DFT results

PBE+U predicts that Eu5Ag19B6 (space group P6/mmm) has a lattice constant a of 5.914 Å and a lattice constant c of 18.56 Å.

GGA-PBEsol gives rock-salt TiN (space group Fm-3m, no. 225) (remark: without LO-TO splitting) a top optical phonon of 536 cm-1.

HSE06 hybrid DFT predicts that ScCrFeCoO6 (space group R3, no. 146) has a calculated band gap of 3.07 eV.

r2SCAN meta-GGA gives PdBi (space group P6_3/mmc, no. 194) a lowest optical phonon at the zone centre (negative if imaginary) of 88.00 cm⁻¹.

PW91 gives PtCoNi6 (space group P4/mmm) (remark: doubtful: it includes the strain energy of another functional's geometry) an energy of formation of -0.01 eV/atom.

GGA-PBE predicts that an ultrathin sheet of PbSnSe3 (uniaxial strain of +2.4% in the sheet plane, transverse to the shortest primitive vector) has a calculated band gap of 0.00 eV.

PBE+D3(BJ) predicts that ScNbCl8 (space group P2, no. 3) has a volume of 26.5 Å³/atom.

PBE+U predicts that CdNi3O4 (space group P1, no. 1) has a volume of 11.5 Å³/atom.

GGA-PBEsol gives Ga2AlN3 (space group P6_3mc, no. 186) (+1.12% shear deformation between [0001] and [11-20]) a static permittivity of 9.7.

WC gives LiBiO2 (space group P6_3/mmc, no. 194) a hole mass (harmonic mean over directions) of 1.715 m_e.

HSE06@PBE gives KSrCO3F (space group P-6m2, no. 187) (+4.5% [0001] uniaxial strain) a calculated smallest direct gap of 5.844 eV. Measurements on unstrained KSrCO3F (P-6m2) find an optical gap of 6.36 eV (single crystal, UV transmission cut-off wavelength).

GGA-PBEsol gives Ge6S5Se (space group Amm2) (at 1 GPa) a lattice constant a of 11.41 Å, a lattice constant b of 3.816 Å, a lattice constant c of 10.52 Å, a density of 4.893 g/cm³, a mean distance to the nearest neighbour of 2.403 Å and a mean distance from the Ge site to its 5 nearest neighbours of 2.640 Å.